When RbKCsRhH6 in P3m1, no. 156 is calculated with HISS+SOC, the calculated band gap E_g is 3.4 eV. We ran MACE-MPA-0 (machine-learned potential) on Ti3Ru4Al in Pmmm and found that its enthalpy of formation is -0.8 eV per atom. When Nowotny–Juza LiZnP (biaxially strained by -2% in the (111) plane) is calculated with DFT-HSE06, the calculated minimum direct energy gap is 2.600 eV. We ran DFT-PBEsol on LuCuO2 in R-3m, no. 166 (remark: without LO-TO splitting) and found that its highest Γ-point phonon frequency is 685 cm-1. When Hg3Zn5S5Se3 in P3m1, no. 156 (biaxially strained by -2.4% in the (0001) plane) is calculated with DFT-r2SCAN (remark: without LO-TO splitting), the highest Γ-point phonon frequency is 338 cm-1. We ran PET-OMat-S (machine-learned potential) on LiAg2SbS4 in I-4, no. 82 and found that its enthalpy of formation is -0.4 eV per atom. We ran DFT-PBEsol on In4NP2As in Amm2, no. 38 and found that its θ_D from the mean sound velocity is 265.1 K. We ran PET-OMat-S+D3(BJ) (machine-learned potential) on ordered InP0.8As0.2 in Imm2, no. 44 and found that its θ_D from the mean sound velocity is 274.3 K. We ran DFT-HSE06 on CaSnN2 in I-42d, no. 122 and found that its calculated band gap E_g is 2.4 eV. When CaSnN2 (R-3m) is measured, the band gap is 2.3 eV (UV-vis diffuse reflectance). We ran PET-OMat-S (machine-learned potential) on C40 CrSi2 (biaxially strained by -0.5% in the (0001) plane) and found that its ΔE vs. the undeformed cell is 0.715 meV/atom and its average in-plane stress (tensile positive) is -1.956 GPa. When MgHg4STe4 in I-4m2 (at 1.5 GPa) is calculated with HISS+SOC, the V/N is 31 Å^3/atom. We ran HISS on Na2CuAsSe4 in I-42m, no. 121 (with the lattice vectors of Na2CuAsS4) and found that its calculated minimum direct energy gap is 1.796 eV. When V8Pd in I4/mmm, no. 139 is calculated with DFT-PBEsol, the wavenumber of the lowest-lying optical phonon at the Brillouin zone centre (negative if imaginary) is 146.4 cm-1. We ran DFT-PBEsol on ordered Sn0.125Si0.875C in P-4m2, no. 115 (remark: doubtful) and found that its mean high-frequency relative permittivity is 7.404, its κ_l,avg (300 K) is 158.5 W/(m K), its κ_L perpendicular to c at 300 K is 204.5 W/(m K), its c-axis lattice thermal conductivity at 300 K is 66.49 W/(m K), its lattice thermal conductivity (κ_xx + κ_yy + κ_zz)/3 at 300 K with one isotope per element is 192.7 W/(m K) and its orientationally averaged refractive index in the long-wavelength limit is 2.721. We ran PET-OMat-S (machine-learned potential) on GaBNSb in Pmc2_1, no. 26 and found that its wavenumber of the lowest-lying optical phonon at the Brillouin zone centre (negative if imaginary) is -109.3 cm-1. When TiNbF6 in Fm-3m, no. 225 is calculated with DFT-PBEsol, the net magnetization is 0.4 Bohr magnetons per atom.